Simulation summary

trigonal Pd3AgCu2 (P-3m1) by MS0 => calculated band gap 0.0 eV
Re4S4Te3Se (R3m) by PET-OMat-S (machine-learned potential) => lowest optical phonon at the zone centre (negative if imaginary) 94.57 cm⁻¹
Cs2AuF (R-3m) by r2SCAN-L => hole mass (harmonic mean over directions) 2.673 m_e
tetragonal YTi2N3 (I4/mmm) by PBEsol+DMFT => calculated band gap 0.0 eV
tetragonal HgSnAs2 (I-42d) by HISS => volume 28 Å³/atom
orthorhombic Sc4Ag4AlIn3 (Imm2) by PET-OMat-S (machine-learned potential) => volume 21 Å³/atom
rhombohedral SrCrF6 (R-3m) by r2SCAN => volume 12 Å³/atom; vs measured: volume = 12.52 Å³/atom (diffraction)
orthorhombic TiAgAl (Immm) by PBEsol => phonon-limited resistivity at 300 K 42 μΩ cm
orthorhombic SrAgZn (Imm2) by SCAN => density of states within about 0.2 eV of the Fermi level 0.583 states/eV per atom
orthorhombic InGa2P2As (Imm2) by PET-OMAD-S (machine-learned potential) => elastic Debye temperature 319.6 K
Sr3SSe2 (P-3m1), at 2 GPa by PBEsol => static permittivity 11
rhombohedral Sr3Sc4O9 (R3) by PBEsol => energy of formation -3.3 eV/atom
rhombohedral CaIn2PbI6 (R3) by LDA => volume 41 Å³/atom
LaMnGa (P4/nmm) by r2SCAN (remark: not the ground state; doubtful) => volume 24 Å³/atom
Rb2YScSe4 (P2/m) by PET-OMAD-S (machine-learned potential) => lowest optical phonon at the zone centre (negative if imaginary) 57.95 cm⁻¹
trigonal Zn2Hg4STe5 (P3m1) by PBEsol => lowest optical phonon at the zone centre (negative if imaginary) 15.63 cm⁻¹
rhombohedral BaRhCu2 (R-3m) by MACE-MPA-0 (machine-learned potential) (remark: without LO-TO splitting) => top optical phonon 193 cm-1
cubic SrCaAgBi (F-43m) by MACE-MPA-0 (machine-learned potential) => volume 31 Å³/atom
tetragonal Au2PdCuIn2 (P-4m2) by HSE06 => calculated band gap 0.0 eV
tetragonal VTl2F4 (I4/mmm) by HSE06 (remark: doubtful) => calculated band gap 1.2 eV
trigonal HfZrSnSe6 (P312), -1.5% (0001) biaxial strain by vdW-DF-C09 => volume 24 Å³/atom
orthorhombic Sc2FeRuIn2 (Amm2) by PBEsol => energy of formation -0.3 eV/atom
tetragonal Mo2Ag2Cu (I4mm), uniaxial strain ∥ [001]: +2.4% by MACE-MPA-0 (machine-learned potential) (remark: without LO-TO splitting) => top optical phonon 184 cm-1
cubic ordered Al0.25In0.75N (Pm-3m) by PET-OMat-S (machine-learned potential) => lowest optical phonon at the zone centre (negative if imaginary) -258.8 cm⁻¹